Calculated properties

Task: estimate the GFN1-xTB (tight binding) result for TiO2 in Fd-3m (-2.4% uniaxial strain along [001], other dimensions held).
Answer: theoretical electronic band gap 3.20 eV
Experiment gives unstrained TiO2 (anatase, I41/amd) a band gap of 3.2 eV (bulk value).

Q: What does PBEsol give for CO₂ in Ima2?
A: The theoretical electronic band gap is 7.01 eV.

Q: What does GW (G₀W₀@PBE) give for CsCl-type CsBr in Pm-3m (+2.4% biaxial strain in the (110) plane)?
A: The theoretical electronic band gap is 6.77 eV.
In experiments on unstrained CsBr (CsCl type, Pm-3m), the band gap is 7.3 eV (mostly low-temperature values).

Task: estimate the r2SCAN result for LiSbOTe in R3m.
Answer: theoretical electronic band gap 0.91 eV

Task: estimate the HSE06 result for ordered Si₀.₅Ge₀.₅ in P3m1.
Answer: theoretical electronic band gap 0.94 eV
Experimentally, Si0.5Ge0.5 (alloy, amorphous) has an optical gap of 1.43 eV (film, hydrogenated a-Si,Ge:H, about 50 at.% Ge, magnetron sputtered, Tauc plot).

Q: What does B3LYP give for BaAuBi in P63/mmc (at 1 GPa)?
A: The theoretical electronic band gap is 0.00 eV.

Task: estimate the GW (G₀W₀@PBE) result for tetragonal BaTiO₃ in P4mm (+3% isotropic strain within the (110) plane).
Answer: theoretical electronic band gap 3.25 eV
In experiments on unstrained BaTiO3 (P4mm), the band gap is 3.2 eV.

Task: estimate the revPBE+SOC result for Ti₂N in P4₂/mnm (lattice parameters set to Zr₂N values).
Answer: theoretical electronic band gap 0.00 eV

Q: What does r2SCAN+D3(BJ) give for GaB5N4P2 in Amm2 (at 1.5 GPa)?
A: The theoretical electronic band gap is 1.05 eV.

Task: estimate the MS2 result for Ba₂PbSnO₆ in P4/mmm.
Answer: theoretical electronic band gap 0.00 eV

Task: estimate the HSE06@PBE result for CdZn₂S₃ in R3 (-1% isotropic strain within the (0001) plane).
Answer: theoretical electronic band gap 2.61 eV

Q: What does PBEsol give for rutile-type ZrO₂?
A: The theoretical electronic band gap is 3.59 eV.
In experiments on ZrO2 (phase not stated), the band gap is 5.7 eV (approximate).